Calculated properties

MgCd3S3Se (space group P3m1), (11-20) surface, 6.2 Å film | MACE-MPA-0 (machine-learned potential) | surface energy 0.35 J/m²
ScFe2GeC (space group Cmcm, No. 63) | rev-vdW-DF2 (remark: doubtful: it includes the strain energy of another functional's geometry) | formation energy -0.41 eV per atom
tellurium (space group Pm-3m, No. 221), substitutional I dopant (ITe), 1 in 64 | PET-OMAD-S (machine-learned potential) | substitution energy -0.16 eV
LuNiGa2 (space group Cmcm) | HSE06 | formation energy -0.70 eV per atom
Co25Pb2 (space group Immm, No. 71), close pair | EAM (force field) | interaction energy of the pair (negative for attraction) -0.461 eV
Fe3Co2Ni3 (space group P4mm) | PBEsol+DMFT | largest lasting moment of a d shell in the paramagnet 2.115 μB | largest instantaneous moment of a d shell 2.541 μB
CaV3Sb4 (space group Fmmm, No. 69) | HSE06 | density of states within about 0.4 eV of the Fermi level 0.561 states/eV per atom
Cr3Pd2 (space group I4/mmm) | r²SCAN | volume 12.9 Å³ per atom
Ag2SbS3 (space group Imm2), (010) surface, 11.8 Å film | PBEsol+D3(BJ) (remark: doubtful) | work function 5.41 eV
FePt2 (space group I41/amd, No. 141), (001)-oriented surface, 11.5 Å film | HSE06 (remark: doubtful: the cells may be in different spin or electronic states, so their differences needn't come from the stated change) | density of states within about 0.2 eV of the Fermi level 0.394 states/eV per atom | spin polarisation near the Fermi level -18.47 % | largest spin moment on one atom 3.789 μB
AgBiOSe (space group P4/nmm, No. 129), (101)-oriented surface, 7.3 Å film | r²SCAN | computed band gap 0.63 eV; vs observed: bulk AgBiOSe (P4/nmm): band gap = 0.95 eV (powder, diffuse reflectance)
Cs2AgNbS4 (space group P-1, No. 2), Cd incorporated on the Ag sublattice (CdAg), 1 in 4 | PBEsol (remark: doubtful: it relaxed to a cell whose proportions differ from the given one's by over 8%) | net spin moment of the cell 1 μB | largest spin moment on one atom 0.277 μB
CaPb2O2Cl2 (space group C2/m, No. 12) | r2SCAN+rVV10 | mean spacing of the layers 6.383 Å
HfSnS2 (space group R-3m, No. 166), (10-10)-oriented surface, 10.0 Å film | HSE06 (remark: doubtful: it includes the strain energy of another functional's geometry) | surface energy 0.88 J/m²
PdNiGa (space group P4/nmm), Al substituting for Ga, 1 in 8 | BEEF-vdW | substitution energy -0.44 eV
ruthenium dioxide (space group P42/mnm, No. 136), Rh incorporated on the Ru sublattice (RhRu), 1 in 8 | optB88-vdW (remark: doubtful: it includes the strain energy of another functional's geometry) | substitution energy 0.49 eV
HfZr3Nb, thin (010)-oriented layer, about 14 Å thick (on the ordered crystal's own axes), with Ti for the outermost Zr | HSE06 | computed band gap 0.00 eV
Hf2Ti2S5Se3 (space group Pm, No. 6) | r²SCAN | computed gap between filled and empty levels 0.166 eV
BaCaAu2 (space group Fm-3m, No. 225), (110)-oriented surface, 10.7 Å film | HSE06 (remark: doubtful) | density of states within about 0.2 eV of the Fermi level 0.444 states/eV per atom
Mn2AuC (space group P63/mmc, No. 194), neutral Au vacancy (VAu), 32-atom cell, from the pure elements | PET-OMat-S (machine-learned potential) | formation energy 1.12 eV
Ca6La3Al2GaN3 (space group C2/m, No. 12) | PBEsol | mean distance from Al to its 12 nearest neighbours 3.463 Å | mean distance from Ga to its 12 nearest neighbours 3.456 Å
KScSe2 (space group R3m, No. 160), (11-20)-oriented surface, 13.8 Å film | optB88-vdW (remark: doubtful: it includes the strain energy of another functional's geometry) | surface energy 0.64 J/m²
WSiC2 (space group R3m), (11-20) surface, 9.3 Å film | r²SCAN | surface energy 2.06 J/m²
NaLiBe2As2 (space group P-3m1), (11-20) surface, 3.8 Å film | sX-LDA | computed smallest direct gap 2.002 eV